First-principles data

Compound & Space group & Functional & Volume [Å^3/atom] & experimental value \\
\hline
Sr3Cu2(CN2)N2 & P-4m2, no. 115 & r2SCAN meta-GGA & 16.5 & - \\
CsUO3Cl & P2_1/m, no. 11 & r2SCAN meta-GGA & 23.1 & volume 22.59 Å³/atom (296 K, diffraction) \\
CuAsSe & Pnma, no. 62 & r2SCAN meta-GGA & 21.4 & CuAsSe (Pbcn): volume 21.29 Å³/atom (diffraction) \\
NaBaBr3 & Pnma, no. 62 & r2SCAN meta-GGA & 32.4 & - \\
CaHgCl4 & I4_1/a, no. 88 & r²SCAN+rVV10 & 25.1 & - \\
ZnB2S4 & I-4, no. 82 & r2SCAN meta-GGA & 15.7 & - \\
Zn4TeO7 & F-43m, no. 216 & HSE06 hybrid DFT & 13.1 & - \\
Li3Ca4OsN4 & Cmmm, no. 65 & DFT (PBEsol) & 15.4 & - \\
Si7AsH7 & P1 & r²SCAN+rVV10 & 15.3 & - \\
α-SnO & - & vdW-DF-cx & 17.2 & volume 17.48 Å³/atom (diffraction) \\
CsMg4Bi3 & P4/mmm, no. 123 & DFT (PBE) & 34.7 & - \\
BaRh2Sb2 & I4/mmm, no. 139 & r²SCAN+rVV10 & 24.5 & - \\
Mo3Al2B10 & R-3m, no. 166 & r²SCAN+rVV10 & 8.7 & - \\
MgRuAs & P4/nmm, no. 129 & r2SCAN meta-GGA & 17.0 & - \\
In3NbS2 & P-6m2, no. 187 & rev-vdW-DF2 & 22.9 & - \\
Cs2SO4 & Fddd, no. 70 & r2SCAN meta-GGA & 22.1 & Cs2SO4 (Pnma): volume 20.00 Å³/atom (diffraction) \\